Ga3P2N [Cmc21] (ε_[001] = +2.4%, uniaxial) was studied in MACE-MPA-0 (machine-learned potential), where its mean atomic volume equals 17.6 Å³ per atom.

Within r2SCAN, Cd2SeTe [R-3m] (shear strain of +1.5% between the [1-100] and [0001] directions) is found to have a density of electronic states g(E) within roughly 0.2 eV on either side of the Fermi level of 0.224 states/eV per atom, an avg. Fermi velocity vF of 4.137 10⁵ m/s, a strain energy Es of 0.560 meV/atom and a shear stress component of 0.462 GPa.

Cu2ZnZrS4 [I-42m] was studied in PET-OMAD-S (machine-learned potential), where its lowest Γ-point phonon frequency excluding acoustic modes (imaginary reported as negative) equals 75.88 1/cm.

Within PET-MAD-S 1.6 (machine-learned potential), La2Pd3IrGe4 [P4mm] is found to have a mean atomic volume of 19.3 Å³ per atom.

BaAl2HfO6 [R32] was studied in MACE-MPA-0+D3(BJ) (machine-learned potential) (remark: without LO-TO splitting), where its highest Γ-point phonon frequency equals 757 1/cm.

HfTiO4 [I-4m2] (-2.4% biaxial strain in the (001) plane, other dimensions held) was studied in PBEsol, where its strain energy Es equals 23.95 meV/atom and its mean in-plane stress σ∥ (positive = tensile) equals -13.12 GPa.

BeZnSe2 [P3m1] (+1.5% shear strain between [0001] and [11-20]) was studied in PBE, where its calculated band gap equals 2.11 eV.

B2NP [R3m] was studied in r2SCAN, where its directionally averaged hole effective mass (harmonic mean) equals 0.289 m0.

Within MEAM (force field), CoNi2 [P-3m1] is found to have a mean atomic volume of 11.0 Å³ per atom.

Within PBEsol, Hf2Zr3Ti3N8 [P2/m] ((001) biaxial strain, ε = -4.5%) is found to have a length of lattice vector a of 5.959 angstrom, a lattice parameter b of 2.989 angstrom, a c-axis lattice parameter of 9.014 angstrom, a crystal density of 9.168 g/cm3, an avg. NN distance rNN of 2.086 angstrom and a d_min(N–first shell) of 2.042 angstrom.

Within PW91, Fe2PtNi [Pmmm] is found to have a density of electronic states g(E) within roughly 0.2 eV on either side of the Fermi level of 0.607 states/eV per atom, an avg. Fermi velocity vF of 4.217 10⁵ m/s, a degree of spin polarisation around EF of -40.24 % and a maximum site-projected spin moment of 2.712 μB.

CdZnSe2 [P3m1] was studied in r2SCAN, where its calculated direct gap Eg,dir equals 1.231 eV. Experimentally, CdZnSe2 (alloy, F-43m) has a band gap of 2.1 eV (experimental value quoted from Adachi's 2009 compilation).

Within PBEsol, ScInAlN3 [Imm2] (+2.4% [001] uniaxial strain, lateral dimensions fixed) is found to have an avg. NN distance rNN of 2.140 angstrom, a d_min(Sc–first shell) of 2.155 angstrom and a largest Sc–ligand distance in the first coordination shell of 2.335 angstrom.

Al3B5C [Amm2] (-3% biaxial strain in the (001) plane) was studied in PBE, where its length of lattice vector a equals 3.398 angstrom, its lattice parameter b equals 2.842 angstrom, its c-axis lattice parameter equals 15.38 angstrom, its crystal density equals 3.287 g/cm3, its avg. NN distance rNN equals 1.887 angstrom and its d_min(Al–first shell) equals 2.331 angstrom.

FeCr2S2Se2 [C2/m] was studied in MACE-MPA-0 (machine-learned potential), where its G_VRH equals 33.21 GPa and its Hill-averaged Young's modulus equals 81.18 GPa.

CdSnSe2 [P4mm] was studied in LDA, where its ΔEf equals -0.20 eV per atom.

Within LDA, HfZrVSe6 [P3m1] is found to have a magnetic moment of 0.12 μ_B/atom.

Within PBE, In2AgZn [Fm-3m] is found to have a mean atomic volume of 22.0 Å³ per atom.

Within PBE, Hf3SnO8 [P-4m2] is found to have a calculated direct gap Eg,dir of 2.496 eV.

Ge3Si3N8 [Pm] ((001) biaxial strain, ε = -1.6%) was studied in r2SCAN, where its mean in-plane stress σ∥ (positive = tensile) equals -7.137 GPa.

cubic PbZrO3 was studied in RPBE, where its CBM effective mass equals 0.28 m0.

Within PET-OMat-S (machine-learned potential), In5Ga2P4As3 [R3m] is found to have an elastic stiffness coefficient c44 of 26.93 GPa.

Pt4GeSi3 [Pm] ((010) biaxial strain, ε = -0.5%) was studied in PBEsol, where its largest Ge–ligand distance in the first coordination shell equals 2.909 angstrom and its lattice strain perpendicular to the (010) planes equals 0.656 %.

SnF2 [P41212] ((110) biaxial strain, ε = +1%) was studied in rev-vdW-DF2 (remark: doubtful: it includes the strain energy of another functional's geometry), where its strain energy Es equals 3.620 meV/atom.